Simulation summary

Cu4S3 (I4_1/amd) / SOGGA (remark: doubtful: it includes the strain energy of another functional's geometry) / formation energy 0.0 eV/atom
Mg2Zn2SSe3 (P-42_1m) / DFT-LDA / volume 23 Å³/atom
SrFe2O6 (P63/mcm), on the lattice of SrRu2O6 / r²SCAN / bulk modulus 64 GPa
NbSbTe (P4/nmm), with the lattice vectors of PuSbTe / DFT-LDA / density of states within about 0.2 eV of the Fermi level 1.061 states/eV per atom
Co8ZnInAl6 (Fmmm) / MACE-MPA-0 (machine-learned potential) / formation energy -0.4 eV/atom
GeSi4C2 (R3m), (0001)-plane biaxial strain: +1% / r²SCAN / density of states within about 0.4 eV of the Fermi level 0.146 states/eV per atom / energy relative to the unstrained cell 1.797 meV/atom / mean in-plane stress, positive in tension 1.963 GPa
Ba5As3 (P63/mcm), +3% biaxial strain in the (0001) plane / r²SCAN / calculated band gap 0.0 eV
CuCoSnSe4 (Imma) / r²SCAN / formation energy -0.4 eV/atom
Mo2CrRuN4 (P-3m1), P-3m1 order with 9% unlike pairs / optB86b-vdW (remark: doubtful: it includes the strain energy of another functional's geometry) / energy relative to the P-3m1 order with 18% unlike pairs 85.47 meV/atom
CdMg4SeTe4 (Imm2) / r²SCAN / calculated band gap 2.3 eV
UCu2Si2 (P4/nmm) / GGA-PBEsol / volume 15 Å³/atom; vs experiment: UCu2Si2 (I4/mmm): volume = 15.75 Å³/atom (diffraction)
SbInSeTe2 (R3m) / r2SCAN+D3(BJ) / calculated smallest direct gap 0.446 eV
Ca2AgAuAs2 (P-6m2) / AM05 / density of states within about 0.2 eV of the Fermi level 0.048 states/eV per atom
NaHgF3 (R3c) / GGA-PBEsol / bulk modulus 46 GPa
chalcopyrite CuAlSe2 (I-42d) / GLLB-SC / mean electron effective mass 0.16 m_e
Ga2AlPAs2 (Imm2), (010)-plane biaxial strain: -1% / SevenNet-0 (machine-learned potential) / energy relative to the unstrained cell 1.723 meV/atom / mean in-plane stress, positive in tension -1.224 GPa
SbSeBr (P6_3mc) / rev-vdW-DF2 / formation energy -0.5 eV/atom
BeHg2Te3 (Cmc2_1) / PET-OMAD-S+D3(BJ) (machine-learned potential) / lowest optical phonon at the zone centre (negative if imaginary) 23.03 cm⁻¹
CdZn2SeTe2 (P3m1) / r²SCAN / hole mass (harmonic mean over directions) 0.250 m_e / shear modulus (Hill average) 20.82 GPa / Young's modulus (Hill average) 54.70 GPa / elastic constant C11 78.43 GPa / elastic constant C12 33.08 GPa
Zn6SSe2Te3 (Aem2) / PET-MAD-S 1.6+D3(BJ) (machine-learned potential) / transverse speed of sound in a polycrystal 2.232 km/s / elastic Debye temperature 255.3 K
NaLa2TlSe4 (P2/m) / r²SCAN / formation energy -1.8 eV/atom
Li6PO5Br (F-43m), (001)-plane biaxial strain: +0.5% / SevenNet-0 (machine-learned potential) / volume 11 Å³/atom
1T-TaTe2 (P-3m1) / r2SCAN+D3(BJ) / calculated band gap 0.0 eV; vs experiment: TaTe2 (C2/m): band gap = 0 eV (metallic, no gap)
Pt2Co4Pd (R3m) / GGA-PBEsol / spin polarisation near the Fermi level -66.76 % / largest spin moment on one atom 1.917 μB